First-principles data

With PBEsol, we obtain for CdIn2Se2Te2 (C2) a K_0 of 28 GPa.
With EAM (force field), we obtain for L12 Pt3Al a softest optical mode frequency at q = 0 (negative if unstable) of 93.15 cm-1.
With r2SCANh, we obtain for Au2CdSiTe4 (I-42m) a volume of 30.5 Å3/atom.
Calculations on ZrPtS4 (Cm) with HISS (remark: doubtful) yield a computed energy band gap of 0.52 eV.
With HSE12s, we obtain for TaW2Ti (Pm) a density of states within about 0.2 eV of the Fermi energy of 0.741 states/eV per atom and a mean Fermi speed of 4.731 10⁵ m/s.
With HSE06, we obtain for Zr4CN3 (R-3m) (+4.5% [0001]/[1-100] shear strain) a computed energy band gap of 0.00 eV.
Calculations on WRhCu2 (P4/mmm) with r2SCAN yield a density of states within about 0.2 eV of the Fermi energy of 1.032 states/eV per atom, a mean Fermi speed of 3.138 10⁵ m/s, an orientationally averaged unscreened plasma frequency of 5.217 eV, a bare in-plane plasma frequency ω_p,ab of 5.799 eV, an ω_p ∥ c of 3.793 eV and a ρ_0λ averaged over transport directions of 7.218 10⁻¹⁶ Ω m².
With PBEsol, we obtain for HfZrTi2As2 (I4mm) (at a pressure of 10 GPa) (remark: without LO-TO splitting) a highest phonon wavenumber at q = 0 (without LO–TO splitting) of 386 cm-1.
With r2SCAN+rVV10, we obtain for CaSeO4 (I4_1/amd) (remark: doubtful) a directional harmonic mean hole mass ⟨1/m_h*⟩⁻¹ of 3.222 m0.
With PBEsol, we obtain for CaIn2P2 (R-3m) a K_0 of 59 GPa.
Calculations on LiTiPtTl (F-43m) with MACE-MPA-0 (machine-learned potential) yield a softest optical mode frequency at q = 0 (negative if unstable) of 136.3 cm-1.
Calculations on CaCuO2 (P4/mmm) with r2SCAN (remark: without LO-TO splitting) yield a highest phonon wavenumber at q = 0 (without LO–TO splitting) of 600 cm-1. As measured, CaCuO2 (infinite-layer, P4/mmm) has a highest zone-centre phonon of 573 cm⁻¹ (film, 300 K, infrared reflectivity).
Calculations on Ni4Se3O (I-42m) with r2SCAN+rVV10 yield a volume of 15.5 Å3/atom.
Calculations on AuPdCuSn (I-4m2) with PBEsol yield a room-temperature resistivity of 17.4 μΩ·cm.
With r2SCAN, we obtain for GeSi2 (Imma) (at 6 GPa) (remark: without LO-TO splitting) a highest phonon wavenumber at q = 0 (without LO–TO splitting) of 538 cm-1.
With MACE-MPA-0 (machine-learned potential), we obtain for MgTiNi4 (F-43m) a softest optical mode frequency at q = 0 (negative if unstable) of 87.76 cm-1.